DFT results

crystal & space group & case & functional & phonon-limited in-plane resistivity ρab at 300 K [μΩ cm] & e-ph resistivity at 300 K (I ∥ c) [μΩ cm] & λe-ph & electronic mean free path at T = 300 K [nm] & measured \\
\hline
YB2C2 & I4/mcm & - & PBEsol & 12.79 & 14.51 & 0.449 & 11.15 & YB2C2 (P4/mbm): electron–phonon coupling constant = 0.4 (polycrystal, by McMillan's formula, McMillan formula with Tc = 1.0 K) \\
Mg2ScAg & P4mm & - & r2SCAN & 15.35 & 15.84 & 0.277 & 9.518 & - \\
LuPd2Ge2 & I4/mmm & - & r2SCAN & 36.19 & 14.15 & 0.618 & 5.165 & - \\
La2Rh3Al & R-3m & - & r2SCAN & 28.53 & 22.96 & 0.320 & 8.079 & - \\
CaScSe2 & R-3m & on the lattice of CaYSe2 & PBEsol & 36.10 & 50.12 & 0.373 & 4.642 & - \\
V2AuCu & P4/mmm & - & r2SCAN & 22.37 & 31.95 & 0.501 & 3.811 & - \\
NbWAl & I4mm & same cell size and shape as VWAl & PBEsol & 38.71 & 30.57 & 0.542 & 3.925 & - \\
BaNiCuSi & P-6m2 & - & r2SCAN & 14.10 & 219.8 & 0.378 & 6.891 & - \\
WSn & P6/mmm & same cell size and shape as VSn & PBEsol & 19.36 & 10.95 & 0.394 & 8.112 & - \\
YCdSi & P-62m & same cell size and shape as YAgSi & PBEsol & 79.16 & 60.50 & 0.768 & 2.772 & - \\
SrNiCuSi & P63mc & - & r2SCAN & 8.083 & 167.7 & 0.263 & 12.13 & - \\
ScNiC2 & P4/nmm & - & PBEsol & 29.57 & 27.89 & 0.490 & 5.154 & - \\
hexagonal Pd2Ge & - & - & PBEsol & 18.65 & 13.41 & 0.291 & 10.99 & - \\
SrAu2AgAl2 & P-3m1 & - & r2SCAN & 6.906 & 143.0 & 0.252 & 17.69 & - \\
LaPt2Zn3 & P6/mmm & on the lattice of SrPt2Zn3 & r2SCAN & 30.42 & 7.087 & 0.388 & 9.306 & - \\
ordered TiAgCuIn0.5Al0.5 & P-4m2 & - & r2SCAN & 25.29 & 24.27 & 0.317 & 5.745 & - \\
V3W5 & P4/mmm & - & r2SCAN & 4.768 & 6.094 & 0.219 & 17.57 & - \\
LaNiZnGe2 & I-4m2 & same cell size and shape as LaPdZnGe2 & PBEsol & 29.26 & 39.00 & 0.371 & 7.125 & - \\
Pd5AgS & P4/mmm & - & r2SCAN & 21.42 & 15.88 & 0.282 & 8.355 & - \\
Pt2CuAu & I4/mmm & same cell size and shape as Pt2CuZn & r2SCAN & 9.427 & 7.412 & 0.325 & 11.80 & - \\
ordered Ba0.5Sr0.5CuGa & P-3m1 & - & r2SCAN & 31.51 & 79.12 & 0.664 & 3.674 & - \\
Sc2AgSi2 & P4/mbm & - & r2SCAN & 32.26 & 37.82 & 0.430 & 5.267 & - \\
Ta4V2C3 & P3m1 & same cell size and shape as Ta4Nb2C3 & r2SCAN & 34.68 & 32.56 & 0.233 & 9.521 & - \\
In2AlP3 & P-3m1 & biaxially strained by -2% in the (0001) plane & r2SCAN & 48.97 & 56.31 & 1.086 & 2.858 & - \\